revTPSS gives Heusler AlNbNi2 a heat of formation of -0.43 eV per atom.
r2SCAN+rVV10 gives BaTe4O9 (C2/c, #15) a heat of formation of -1.51 eV per atom.
r2SCAN+rVV10 predicts that Bi4Ge3O12 (I-43d, #220) has a calculated Eg of 4.16 eV. When Bi4Ge3O12 (I-43d) is measured, the band gap is 4.1 eV (eulytite, 298 K, approximate value).
B3LYP gives CaTe2O5 (P21/c) a heat of formation of -1.70 eV per atom.
PBE+D3 gives AlN (F-43m) a cell volume per atom of 10.4 Å^3/atom. Experiment gives AlN (P63mc) a volume of 10.43 Å³/atom (diffraction).
HSE06+D3 predicts that In2Na2GeSe6 (Cc, #9) has a cell volume per atom of 27.0 Å^3/atom. In the lab, In2Na2GeSe6 (Cc) shows a volume of 28.33 Å³/atom (293 K, diffraction).
r2SCANh gives BiVO8Se2 (P21/c, #14) (on the r2SCAN structure) a calculated Eg of 3.25 eV.
r2SCAN gives half-Heusler PtYSb a cell volume per atom of 23.8 Å^3/atom. When PtYSb (F-43m) is measured, the volume is 23.05 Å³/atom (diffraction).
r2SCAN predicts that C15 Ru2La (Fd-3m, #227) has a unit-cell parameter a of 7.689 Å. Experiment gives Ru2La (Fd-3m) a = 7.702 Å (experimental value quoted from Compton and Matthias).
PBE0 gives NaMgF3 (Pnma) an effective isotropic shear modulus μ of 45.0 GPa, a Young's modulus of a randomly oriented polycrystal of 112 GPa, an isotropic Poisson ratio ν of 0.246, an elastic stiffness c11 of 140 GPa, an elastic stiffness c12 of 42.2 GPa and an elastic stiffness c13 of 50.0 GPa. When it is measured, the shear modulus is 46.7 GPa (single crystal, Brillouin spectroscopy).
HSE06+D3 predicts that antifluorite K2Se (Fm-3m, #225) has a calculated smallest valence-to-conduction band separation at the same k-point of 3.36 eV.
revPBE gives FeB-type MnB (Pnma) a net magnetization of 0.95 μB per atom. In experiments on it, the saturation moment per atom is 0.96 μB (extrapolated to 0 K).
PBE+U predicts that hausmannite (Mn3O4) has a heat of formation of -2.02 eV per atom. Experiment gives Mn3O4 (I41/amd) a formation enthalpy of -1387 kJ/mol (298 K).
vdW-DF-cx predicts that Ta4Ba5O15 (P-3m1, #164) has a cell volume per atom of 14.2 Å^3/atom. Experiment gives it a volume of 14.29 Å³/atom (298 K, diffraction).
RPA predicts that InAs (on the r2SCAN+rVV10 structure) has a heat of formation of -0.31 eV per atom. In experiments on it, the formation enthalpy is -56.8 kJ/mol (298 K).
rVV10 gives trippkeite CuAs2O4 a unit-cell parameter a of 8.692 Å and a length of lattice vector c of 5.705 Å. Experiment gives it a = 8.57 Å (trippkeite, X-ray powder diffraction).